At the HSE06 level, Cu2CdSiS2Te2 in C2, No. 5 shows a volume of 23.5 Å^3/atom.
According to OFR2, YSc3O8 in Cm, No. 8 ((010)-plane biaxial strain: -1.6%) has a theoretical energy band gap of 3.65 eV.
According to EV93, NaMoTl2F6 in Fm-3m, No. 225 has a largest on-site spin moment of 2.607 μ_B.
According to LDA, LiHClBr in Cm has a volume of 18.8 Å^3/atom.
According to SCAN+rVV10, Cs3RbK2Au3Cl3 in Cm has an enthalpy of mixing ΔH_mix from the R3m end members CsRbAuCl and CsKAuCl of 0.798 meV atom⁻¹.
According to SCAN+rVV10, Sc4AsSb2Bi in P2/m, No. 10 has a DOS within ~0.4 eV of EF of 0.184 states/eV per atom.
According to r²SCAN, SrPdSb in P-6m2, No. 187 (+1% [1-100] uniaxial strain) has a cell parameter a of 4.593 angstrom, a cell length c of 4.496 angstrom, a mass density of 6.434 g/cm³, an average distance from each atom to its closest neighbor of 2.910 angstrom, a shortest center-to-vertex distance in the Sb coordination polyhedron of 2.639 angstrom and a longest Sb–X distance (X = first-shell neighbor) of 2.647 angstrom.
At the PET-OMat-S (machine-learned potential) level, NiSbSe in Pmn21, No. 31 shows a volume of 19.8 Å^3/atom. In experiments on NiSbSe (P213), the volume is 18.79 Å³/atom (diffraction).
At the SG4 level, BeZnS2 in I-42d, No. 122 shows an elastic tensor component C13 of 66.97 GPa, an elastic tensor component C33 of 123.6 GPa, an elastic tensor component C44 of 61.58 GPa, a Poisson's ratio from the Hill-averaged bulk and shear moduli of 0.273, a longitudinal sound velocity vl (polycrystalline) of 6.550 km/s and a transverse acoustic velocity vT in polycrystalline form of 3.658 km/s.
At the SevenNet-l3i5+D3(BJ) (machine-learned potential) level, LuScCF2 in C2/m, No. 12 shows a K0 of 72 GPa.
At the r²SCAN level, ordered PbZnS0.5Te1.5 in Pm, No. 6 shows a formation enthalpy of -0.50 eV/atom.
According to LDA, Mo2S2SeTe in P3m1 has a DOS within ~0.2 eV of EF of 0.347 states/eV per atom.
According to OFR2, NbIrTiAl in F-43m (remark: not the ground state) has a formation enthalpy of -0.50 eV/atom.
According to HSE06, wurtzite ZnTe in P63mc, No. 186 (+2.25% [1-100]/[11-20] shear strain) has a theoretical direct band gap of 2.135 eV, a strain energy per atom of 1.399 meV atom⁻¹ and a shearing stress (τ) of 0.533 GPa. Experimentally, ZnTe (P63mc) has a band gap of 2.3 eV (nanostructure, micro-photoluminescence of single nanowires at room temperature).
At the r²SCAN level, rocksalt TaC in Fm-3m, No. 225 shows a DOS within ~0.4 eV of EF of 0.302 states/eV per atom.
According to r2SCAN+D3(BJ), ScBrI2 in C2/m, No. 12 (under 3 GPa) has a volume of 31.3 Å^3/atom.
At the r2SCAN+D3(BJ) level, Sr2TeI2 in P-3m1, No. 164 ((0001)-plane biaxial strain: +2%) shows a volume of 43.0 Å^3/atom.
At the HSE06 level, Rb2LiScF6 in Fm-3m, No. 225 shows a theoretical energy band gap of 9.35 eV.
According to PBEsol, Ba2Hg3Ga in Pmm2, No. 25 (at the lattice parameters of Ba2Ag3Ga) has a softest optical mode frequency at q = 0 (negative if unstable) of 46.87 cm^-1.
According to DD-r2SCANH, ordered W0.5Mo0.5Te1.5Se0.5 in Cm, No. 8 has a theoretical energy band gap of 0.86 eV.
According to PBEsol, CdAlPSe in R3m, No. 160 has a Debye temperature from elastic constants of 295.6 K.
At the PBEsol level, Hf3Co in P4/mmm, No. 123 (remark: doubtful) shows a DOS within ~0.2 eV of EF of 1.079 states/eV per atom.
At the r2SCAN+rVV10 level, RuNiGaMg in Pmmm shows a volume of 13.2 Å^3/atom.
At the MS1 level, Cd5ZnSe4Te2 in Cm, No. 8 (remark: doubtful: it includes the strain energy of another functional's geometry) shows a formation enthalpy of -0.55 eV/atom.